Computed values

formula  symmetry  system  method  remark  result  experiment
Mg1 Se1  P4₂/mnm  P = 1.5 GPa  HSE06  -  calculated band gap 3.74 eV  Mg1 Se1 (zinc blende, F-43m) at ambient pressure: band gap = 4.05 eV (300 K)
Ag1 Sr1 Zn1  Imm2  -  r2SCAN  -  density 5.879 g/cm³; mean distance to the nearest neighbour 2.907 Å; lattice constant a 4.742 Å; lattice constant b 7.849 Å; lattice constant c 7.919 Å; mean distance from the Zn site to its 4 nearest neighbours 2.772 Å  -
Al5 Ir1 Ti1  P4/mmm  -  HSE06  -  calculated band gap 0.00 eV  -
Co1 Pt7  I4/mmm  -  r2SCAN  -  lowest optical phonon at the zone centre (negative if imaginary) 75.99 cm⁻¹  -
MoP  P-6m2  +2.25% shear strain between [11-20] and [1-100]  MACE-MPA-0 (machine-learned potential)  -  energy relative to the unstrained cell 3.077 meV/atom; shear stress 3.078 GPa  -
Cd1 Cu1 O4 V1  Cmcm  -  r2SCAN-L  -  volume 12.7 Å³/atom  volume = 12.72 Å³/atom (diffraction)
As2 Bi1 Sb1  R3m  -  LDA  -  volume 26.7 Å³/atom  -
t-HfO₂  -  -  HSE06+BSE  -  refractive index at 589 nm with excitons 2.227  HfO2 (phase not stated): refractive index = 1.95 (infrared)
Ba3Sr5Sn16  Pm  -  r2SCAN  doubtful: it includes the strain energy of another functional's geometry  energy of formation -0.54 eV/atom  -
RbKZnSn  P21/m  +3.6% biaxial strain in the (001) plane  HSE06  -  lattice constant a 7.043 Å; lattice constant b 6.731 Å; lattice constant c 6.990 Å; density 3.245 g/cm³; mean distance to the nearest neighbour 3.201 Å; shortest distance from Rb to its first shell of neighbours 3.822 Å  -
Cu4 S4 Se1 Si2 Te1  Cm  -  PBEsol  -  longitudinal speed of sound in a polycrystal 5.220 km/s; transverse speed of sound in a polycrystal 2.717 km/s; elastic Debye temperature 340.0 K  -
Ga1 In1 O4 Zn1  R3m  uniaxially strained by -1.5% along [112̄0]  HSE06  -  volume 11.6 Å³/atom  -
Ca1 Ge2 Pd1 Rh1  I4̄m2  -  LDA (VWN)  -  density of states within about 0.2 eV of the Fermi level 0.575 states/eV per atom  -
Y3 Zn1  P4/mmm  -  LDA  -  energy of formation -0.18 eV/atom  -
B3 In2 N5  I4̄m2  P = 2 GPa  WC  -  calculated band gap 0.61 eV  -
Au1 Cu2  Immm  in the Pd₂Au lattice  r2SCAN  -  density of states within about 0.2 eV of the Fermi level 0.297 states/eV per atom; mean Fermi velocity 9.977 10⁵ m/s; Drude plasma energy (mean over directions) 7.562 eV; resistivity times mean free path, ρλ (mean over directions) 9.599 10⁻¹⁶ Ω m²  -
Ge3 Si5  P1  -  MACE-MPA-0 (machine-learned potential)  -  lowest optical phonon at the zone centre (negative if imaginary) 95.67 cm⁻¹  -
S2 Sc1  C2/m  -  HSE06  -  calculated band gap 2.41 eV  -
In2 Li1 Na1 Se4  I4̄  -  r2SCAN  -  energy of formation -1.01 eV/atom  -
Ca4 Se5 Sr2 Te1  C2  strained +3.38% in shear between [100] and [010]  vdW-DF-C09  -  energy relative to the unstrained cell 3.172 meV/atom; shear stress 1.075 GPa  -
N4 Ti1 Zr7  Imm2  -  PBEsol  -  calculated band gap 0.00 eV  -
Ga4AlAs2Bi3  Imm2  on the lattice of Ga4AlAs2Sb3  PBEsol  -  density of states within about 0.2 eV of the Fermi level 0.035 states/eV per atom  -
YPd6Sb  P4/mmm  -  MACE-MPA-0 (machine-learned potential)  -  energy of formation -0.62 eV/atom  -
Li2 Ni3 Ti1  P4/mmm  -  r2SCAN  -  calculated band gap 0.00 eV  -
Cd2 Mg1 Se5 Sn2  R3m  -  PET-OMat-S (machine-learned potential)  -  elastic constant C44 27.71 GPa; Poisson's ratio (Hill average) 0.301; longitudinal speed of sound in a polycrystal 3.833 km/s; transverse speed of sound in a polycrystal 2.046 km/s; elastic Debye temperature 233.2 K  -
Au3 Bi2 Sb1 Sn6  C2/m  -  PET-OMat-S (machine-learned potential)  -  transverse speed of sound in a polycrystal 1.532 km/s; elastic Debye temperature 170.0 K  -
Co3Ag2Al  C2/m  -  PBEsol  -  energy of formation 0.15 eV/atom  -
Al3 As4 B1  Amm2  -  SevenNet-0 (machine-learned potential)  -  volume 21.1 Å³/atom  -
Ca6 Ge1 O8  Fm3̄m  -  HLE17  -  mean electron mass 0.54 m_e  -
Au2 Mg1 Ta1  I4/mmm  in the MgTaIr₂ lattice  r2SCAN  -  density of states within about 0.2 eV of the Fermi level 0.479 states/eV per atom; mean Fermi velocity 5.541 10⁵ m/s; Drude plasma energy (mean over directions) 5.353 eV; Drude plasma energy (in the basal plane) 5.670 eV; Drude plasma energy (along c) 4.656 eV; resistivity times mean free path, ρλ (mean over directions) 10.70 10⁻¹⁶ Ω m²  -
orthorhombic CaTiO₃  Pnma  -  vdW-DF2  -  volume 11.9 Å³/atom  volume = 11.18 Å³/atom (diffraction)
ZrIr2Cu  P4/mmm  -  PBEsol  -  bulk modulus 242 GPa  -